Computed values

With HISS, we obtain for a (10-10) slab of In5NiY3 (roughly 13 angstroms thick, using the ordered phase's crystallographic axes, outermost indium atoms replaced by cadmium) a work function of 3.5 eV.
Calculations on a neutral V_Pt center (site 2 of 2) in orthorhombic Pt2K3O4 (Cmcm) (cell size N_atoms = 36) with BEEF-vdW yield a density of states within about 0.4 eV of the Fermi level of 0.662 states/eV per atom.
With GGA-PBEsol, we obtain for the (010) surface of orthorhombic MoW5Ta6 (Immm) (thickness t = 13.6 Å) a work function of 4.8 eV.
Calculations on the (010) surface of monoclinic TaTi5N6 (C2/m) (thickness t = 4.5 Å) with r2SCAN+D3(BJ)-ATM+SOC yield a work function of 3.1 eV.
With HSE, we obtain for the (110) surface of tetragonal Al2GaCo3 (P4/mmm) (thickness t = 4.0 Å) (remark: doubtful) a net magnetic moment of 0.8 μB/atom.
Calculations on monoclinic FeLaSi2 (P21/m) with HSE yield a density of states within about 0.4 eV of the Fermi level of 0.368 states/eV per atom.
With HSE, we obtain for a Tl_Sn center (2-fold site) in monoclinic InSn2SbSe5 (P21) (on 1 of 8 sublattice sites) a calculated widest gap near the Fermi level of 1.121 eV and a calculated gap between filled and empty levels of 0.000 eV.
Calculations on a neutral Ti_Fe center in cubic IrFeTi2 (Fm-3m) (cell size N_atoms = 32) with r²SCAN yield a mean outward shift of the defect site's first shell of neighbours of 0.051 Å and a largest shift of a host atom of 0.051 Å.
Calculations on a Co_Cu center in orthorhombic Zn2CuAu (Pmmn) (on 1 of 8 sublattice sites) with r2SCAN+rVV10 yield a density of states within about 0.4 eV of the Fermi level of 0.265 states/eV per atom, a spin polarisation near the Fermi level of -4.37 %, a net spin moment of the cell of 1.713 μB and a largest spin moment on one atom of 1.766 μB.
With HSEsol+SOC, we obtain for the (010) surface of monoclinic IrCs3F6 (C2/m) (thickness t = 6.4 Å) a calculated smallest direct gap of 2.789 eV.
With HSE, we obtain for the (100) surface of tetragonal Mn3Sr2As2O2 (I4/mmm) (thickness t = 5.8 Å) a density of states within about 0.2 eV of the Fermi level of 0.164 states/eV per atom, a spin polarisation near the Fermi level of 88.05 % and a largest spin moment on one atom of 4.034 μB.
Calculations on the (010) surface of TiTa (Cmmm) (8.0 Å film) with r²SCAN yield a work function of 3.2 eV.
With GGA-PBEsol, we obtain for the (100) surface of tetragonal Co5Ta4 (I4/mmm) (thickness t = 16.0 Å) a surface energy of 3.3 J/m2.
With GGA-PBEsol, we obtain for orthorhombic IrWHf2O8 (Cmmm) (remark: doubtful) a largest spin moment on one atom of 0.098 μB.
With GGA-PBEsol, we obtain for the (11-20) surface of rhombohedral GeHfO3 (R3m) (thickness t = 11.5 Å) a surface energy of 0.8 J/m2.
Calculations on a Si_Cu center in tetragonal InCuTe2 (I-42d) (on 1 of 8 sublattice sites) with HSE (remark: doubtful: it includes the strain energy of another functional's geometry) yield a substitution energy of 3.5 eV.
Calculations on the (100) surface of tetragonal NbSrNO2 (I4cm) (thickness t = 11.1 Å) with vdW-DF2 yield an electron affinity of 3.1 eV.
Calculations on the (100) surface of monoclinic RuLa2Ca (C2/m) (thickness t = 6.3 Å) with HSE12 (remark: doubtful) yield an electron affinity of 2.5 eV.
Calculations on a neutral Si interstitial in Zr3TiWSi3 (P-6c2) (32-atom cell, from the pure elements) with GGA-PBEsol yield a formation energy of 0.1 eV.
With r2SCAN+rVV10, we obtain for Mg6FePd5In2 (P1) (close pair) a density of states within about 0.4 eV of the Fermi level of 0.381 states/eV per atom, a spin polarisation near the Fermi level of -10.27 %, a net spin moment of the cell of 4.396 μB and a largest spin moment on one atom of 2.670 μB.
With GGA-PBEsol, we obtain for tetragonal SnMgN2 (I-42d) a mean electron effective mass of 0.13 m_e.
With HSE, we obtain for a (100) film of Pt2Pd3Zn2 (about 13 Å thick (on the ordered crystal's own axes), with Au for the outermost Pd) a density of states within about 0.2 eV of the Fermi level of 0.283 states/eV per atom.
With r²SCAN, we obtain for CaAl2O4 (P21/m) a lattice constant a of 5.559 Å, a lattice constant b of 3.762 Å and a lattice constant c of 7.052 Å. In the lab, CaAl2O4 (P21/m) shows a = 5.556, b = 3.763, c = 7.056 Å (on the paper's own axes).
Calculations on ZnCd3SSeTe2 (Pm) with r²SCAN (remark: doubtful: it includes the strain energy of another functional's geometry) yield a formation energy of -0.6 eV/atom.
With HSE, we obtain for the (101) surface of tetragonal MnCaSb2 (P4/nmm) (thickness t = 7.9 Å) (remark: not the ground state; doubtful: it includes the strain energy of another functional's geometry) a surface energy of 0.9 J/m2.
Calculations on a W_Si center (site 1 of 3) in HP2-SiS2 (on 1 of 12 sublattice sites) with r²SCAN yield a net spin moment of the cell of 2 μB and a largest spin moment on one atom of 1.108 μB.
Calculations on a neutral O_i center in monoclinic AuAg3S2 (C2/c) (24-atom simulation cell, with respect to the elemental phases) with LAK (remark: doubtful: it includes the strain energy of another functional's geometry) yield a formation energy of -0.1 eV.
With MACE-MPA-0 (machine-learned potential), we obtain for a Ge_In center in hexagonal SnInY4C2 (P-6m2) (on 1 of 4 sublattice sites) (remark: doubtful) a substitution energy of -0.2 eV.
Calculations on a F_O center in cubic NbHfSrBaO6 (F-43m) (on 1 of 24 sublattice sites) with SevenNet-0 (machine-learned potential) yield a substitution energy of 0.8 eV.
With HSE, we obtain for cubic BiZnCu (F-43m) a density of states within about 0.2 eV of the Fermi level of 0.267 states/eV per atom and a mean Fermi velocity of 11.60 10⁵ m/s.
Calculations on I substituting for Se (site 2 of 3) in MgSn4Se5 (C2/m) (1 in 15) with r²SCAN yield a lattice constant a of 7.247 Å and a lattice constant b of 4.170 Å.
With GGA-PBEsol, we obtain for a neutral Li_Al center (site 1 of 2) in montebrasite (LiHAlPO5) (cell size N_atoms = 36) a net spin moment of the cell of 2 μB and a largest spin moment on one atom of 0.188 μB.